According to HSE06+BSE, cubic AlN (aluminium nitride) (space group F-43m) (-1.5% equibiaxial strain in (001)) has a refractive index at 589 nm including excitonic effects of 2.278. In experiments on unstrained AlN (wurtzite, P63mc), the refractive index is 2.15 (300 K, infrared).
According to HSE06+BSE, GeSiO4 (space group Cmmm) (-0.8% biaxial strain in the (010) plane) has a refractive index at 589 nm including excitonic effects of 1.921.
According to HSE06+BSE, trigonal Ca2BaTe3 (space group P-3m1) has a refractive index at 589 nm including excitonic effects of 2.941.
At the HSE06+BSE level, rhombohedral BaCdO2 (space group R-3m) shows a refractive index at 589 nm including excitonic effects of 2.325.
According to HSE06+BSE, Zn2ZrO4 (space group Imma) has a refractive index at 589 nm including excitonic effects of 2.096.
According to HSE06+BSE, zinc-blende BeSe (space group F-43m) (-0.8% biaxial strain in the (110) plane) has a refractive index at 589 nm including excitonic effects of 2.637.
According to HSE06+BSE, GaAl2N3 (space group Imm2) (at 5 GPa) has a refractive index at 589 nm including excitonic effects of 2.273. As measured, GaAl2N3 (alloy, P63mc) has a refractive index of 2.174 (film, in the basal plane, prism coupling at 632.8 nm).
According to HSE06+BSE, monoclinic ordered Cs0.25Na0.25K0.5I (space group P2/m) has a refractive index at 589 nm including excitonic effects of 1.970.
At the HSE06+BSE level, tetragonal ordered Mg0.5Zn0.5BeS2 (space group P-42m) shows a refractive index at 589 nm including excitonic effects of 2.436.
According to HSE06+BSE, tetragonal CsPb2F5 (space group I4/mmm) (uniaxial [100] strain of -1.6%) has a refractive index at 589 nm including excitonic effects of 2.026.
According to G0W0+BSE, cubic Ba2ZrSnO6 (space group Fm-3m) has a refractive index at 589 nm including excitonic effects of 2.125.
According to HSE06+BSE, pyrite-type SiN2 (uniaxial [110] strain of +0.5%) has a refractive index at 589 nm including excitonic effects of 2.349.
According to HSE06+BSE, wurtzite ZnS (space group P63mc) (+1.5% shear strain between [0001] and [11-20]) has a refractive index at 589 nm including excitonic effects of 2.585. Experiment gives unstrained ZnS (phase not stated) a refractive index of 2.36 (at 600 nm).
According to HSE06+BSE, rhombohedral CaTlSeI (space group R3m) has a refractive index at 589 nm including excitonic effects of 2.703.
According to HSE06+BSE, rocksalt calcia (space group Fm-3m) (-3% equibiaxial strain in (111)) has a refractive index at 589 nm including excitonic effects of 2.062. As measured, unstrained CaO (cubic, Fm-3m) has a refractive index of 1.837 (293 K).
According to HSE06+BSE, rhombohedral ordered MgAl0.5Ga1.5O4 (space group R-3m) has a refractive index at 589 nm including excitonic effects of 1.866.
According to HSE06+BSE, ilmenite-type magnesium metasilicate has a refractive index at 589 nm including excitonic effects of 1.773. In experiments on MgSiO3 (clinoenstatite, P21/c), the refractive index is 1.66 (at 589 nm).
At the HSE06+BSE level, 10H-carborundum (space group P3m1) (uniaxial [0001] strain of -0.5%) shows a refractive index at 589 nm including excitonic effects of 2.637. When unstrained SiC (phase not stated) is measured, the refractive index is 2.6 (at 1060 nm, 298 K).
According to HSE06+BSE, tetragonal silicon(IV) sulfide has a refractive index at 589 nm including excitonic effects of 2.511.
According to HSE06+BSE, triclinic YInSiGeO7 (space group P1) has a refractive index at 589 nm including excitonic effects of 1.873.
At the HSE06+BSE level, monoclinic Na2TlInBr4 (space group P2/m) (uniaxial [100] strain of -3%) shows a refractive index at 589 nm including excitonic effects of 2.317.
At the HSE06+BSE level, orthorhombic Bi2SiO5 (bismuth metasilicate) (space group Cmc21) shows a refractive index at 589 nm including excitonic effects of 2.296.
At the HSE06+BSE level, spinel dimagnesium silicate (ε = +3% along [111], all other strain components zero) shows a refractive index at 589 nm including excitonic effects of 1.752. As measured, unstrained Mg2SiO4 (forsterite) has a refractive index of 1.67 (at 589 nm, single value for birefringent crystal).
At the G0W0+BSE level, chalcopyrite zinc silicon nitride shows a refractive index at 589 nm including excitonic effects of 2.289. When ZnSiN2 (Pna21) is measured, the refractive index is 2.205 (film, at 676.4 nm, along c, TE max guided mode, assumed to be n_z).
At the G0W0+BSE level, m-hafnium dioxide shows a refractive index at 589 nm including excitonic effects of 2.172. When HfO2 (monoclinic, P21/c) is measured, the refractive index is 1.88 (film, at 630 nm, sputtered 120 min, 410 nm thick, spectrophotometry).
According to HSE06+BSE, theta-aluminium oxide (ε = +2.4% along [100], all other strain components zero) has a refractive index at 589 nm including excitonic effects of 1.795. When unstrained Al2O3 (phase not stated) is measured, the refractive index is 1.768 (single crystal, at 589.3 nm, 300 K).
According to HSE06+BSE, monoclinic ordered K0.5Rb0.5AlS2 (space group Pm) has a refractive index at 589 nm including excitonic effects of 2.003.
According to HSE06+BSE, tetragonal GaAl2BN4 (space group I-4) (-2% equibiaxial strain in (001)) has a refractive index at 589 nm including excitonic effects of 2.280.
According to HSE06+BSE, Ba2SiO4 (space group Fddd) (on the lattice of Sr2SiO4) has a refractive index at 589 nm including excitonic effects of 1.865. When unstrained Ba2SiO4 (Pnma) is measured, the refractive index is 1.83 (at 589 nm, greatest principal value, immersion).
According to G0W0+BSE, tetragonal Ga2S2Se (space group I41md) has a refractive index at 589 nm including excitonic effects of 2.473.
At the HSE06+BSE level, Li2Ga2S3Se (space group C2) shows a refractive index at 589 nm including excitonic effects of 2.483.
At the HSE06+BSE level, calcium titanate-type magnesium aluminium oxide (uniaxial [100] strain of +2.25%) shows a refractive index at 589 nm including excitonic effects of 1.813. As measured, unstrained MgAl2O4 (spinel, Fd-3m) has a refractive index of 1.719 (at 589 nm, artificial).